How well do first-principles methods describe La2MoO6 (I-42m)?

Lattice constant c
- calculated, r²SCAN: 16.21 Å
- calculated, PBE: 16.24 Å
- calculated, PBEsol: 16.14 Å
- expt.: 15.99 Å (diffraction)

Band gap
- calculated, PBE0: 5.93 eV
- calculated, HSE06: 5.01 eV
- calculated, PBEsol: 3.56 eV
- calculated, GW (G0W0@r2SCAN): 5.82 eV
- calculated, PBEsol+U: 3.60 eV
- calculated, G0W0@r2SCAN: 5.79 eV
- calculated, GW (G0W0@HSE06): 5.96 eV
- calculated, PBE: 3.56 eV
- calculated, WC: 3.57 eV
- calculated, r²SCAN: 3.97 eV
- calculated, SCAN: 3.99 eV
- calculated, r2SCAN+rVV10: 3.94 eV
- calculated, B3PW91: 5.22 eV
- calculated, evGW0@r2SCAN: 5.99 eV
- expt.: 3.65 eV (powder, absorption edge from reflection spectrum)

Volume
- calculated, PET-OMat-S (machine-learned potential): 16.75 Å³/atom
- calculated, HSE06: 16.49 Å³/atom
- calculated, r²SCAN: 16.56 Å³/atom
- calculated, PBEsol: 16.2 Å³/atom
- calculated, r2SCANh: 16.48 Å³/atom
- calculated, PBE0: 16.49 Å³/atom
- calculated, r2SCAN+U: 16.57 Å³/atom
- calculated, rMS-RPBEl: 16.89 Å³/atom
- calculated, WC: 16.22 Å³/atom
- calculated, PET-OMAD-S (machine-learned potential): 16.85 Å³/atom
- calculated, r2SCAN+rVV10: 16.39 Å³/atom
- calculated, PBE: 16.79 Å³/atom
- calculated, r2SCAN+D4: 16.44 Å³/atom
- calculated, SCAN: 16.4 Å³/atom
- expt.: 14.85 Å³/atom (diffraction)

Lattice constant a
- calculated, PBEsol: 4.251 Å
- calculated, PBE: 4.314 Å
- calculated, r²SCAN: 4.284 Å
- expt.: 4.089 Å (diffraction)